| formula | symmetry | case | expt. | functional | remark | volume per atom [Å³/atom] |
|---|---|---|---|---|---|---|
| Zn4SnS5 | R-3m, rhombohedral | - | - | MACE-MPA-0 (machine-learned potential) | - | 18 |
| Ta4Rh5P5 | I-4, tetragonal | at 4 GPa | - | DFT (PBEsol) | - | 17 |
| PdCoO2 delafossite | - | +1% uniaxial strain along [0001] | - | MACE-MPA-0 (machine-learned potential) | - | 11 |
| Pd3In4 | R-3m, rhombohedral | - | - | DFT (r2SCAN) | - | 21 |
| BaSr2FeO5 | Immm, orthorhombic | spins alternating (110) planes | - | DFT (r2SCAN) | doubtful | 15 |
| W2Cu5Pt7Au2 | I-42m, tetragonal | - | - | DFT (r2SCAN) | - | 15 |
| PtNi2Ge4 | R-3m, rhombohedral | - | - | DFT (PBEsol) | - | 15 |
| MoPt3S8 | C2/m, monoclinic | - | - | rev-vdW-DF2 | - | 18 |
| CaAg2PbSSe3 | P1, triclinic | at 0.5 GPa | - | PET-MAD-S 1.6 (machine-learned potential) | - | 25 |
| zinc blende CdSe | - | +2.4% biaxial strain in the (110) plane | unstrained CdSe (P63mc): volume 28.05 Å³/atom (diffraction) | DFT (r2SCAN) | - | 30 |
| Mg2Be2ZnTe5 | R3m, rhombohedral | at 0.5 GPa | - | MACE-MPA-0 (machine-learned potential) | - | 23 |
| TiMnSb | P4/nmm, tetragonal | - | - | SevenNet-l3i5 (machine-learned potential) | - | 18 |
| FeTe | P6_3/mmc, hexagonal | - | volume 17.67 Å³/atom (diffraction) | DFT (PBEsol) | - | 17 |
| MgS | R3m, rhombohedral | - | MgS (Fm-3m): volume 17.61 Å³/atom (diffraction) | hybrid DFT (HSE06) | - | 23 |
| NbMoW5 | Cm, monoclinic | +1.5% biaxial strain in the (001) plane | - | DFT (r2SCAN) | - | 16 |
| KrF2 | I4/mmm, tetragonal | at 4 GPa | - | r2SCAN+D4 | - | 15 |
| CoPtPdNi5 | P4/mmm, tetragonal | -1% uniaxial strain along [110] | - | EAM (force field) | - | 12 |
| Si2H7NS | Cc | -0.75% biaxial strain in the (001) plane | - | r2SCAN+rVV10 | doubtful: the cells may differ in a second way, such as a distortion that only some of them made, so their differences needn't come from the stated change | 12 |
| LiNbCoAl | F-43m | -0.8% uniaxial strain along [110] | - | DFT (PBEsol) | - | 13 |
| Ag5Pd3 | Amm2 | - | - | DFT (r2SCAN) | - | 16 |
| TiPtS2Se2 | P-3m1, trigonal | - | - | rVV10 | - | 21 |
| CsNaBr2 | P4/nmm, tetragonal | -1.5% biaxial strain in the (001) plane | - | DFT (r2SCAN) | - | 37 |
| La3IrNi2Pb3 | P-62m | - | - | DFT (PBEsol) | - | 23 |
| PbCN2 | P6_3/mmc, hexagonal | - | PbCN2 (Pna21): volume 15.75 Å³/atom (diffraction) | WC | - | 17 |
| AgScInAl | Pmmm, orthorhombic | +1.5% uniaxial strain along [010] | - | MACE-MPA-0 (machine-learned potential) | - | 20 |
| Mo3Al2 | P4/mbm, tetragonal | - | - | DFT (PBEsol) | - | 15 |
| Rb2SeI6 | Fm-3m, cubic | - | - | HSEsol | - | 40 |
| As2S2Se | R3m, rhombohedral | - | - | r2SCAN+D3(BJ) | - | 21 |
| Hg8SeS3Te4 | C2, monoclinic | - | - | DFT (PBEsol) | - | 30 |
| SbPbF7 | P-1, triclinic | - | - | r2SCAN+rVV10 | - | 14 |
| Rh2AlInO8 | P-1, triclinic | - | - | DFT (r2SCAN) | - | 11 |
| ZrS2 | P6_3mc, hexagonal | -0.5% biaxial strain in the (0001) plane | - | MACE-MPA-0+D3(BJ) (machine-learned potential) | - | 22 |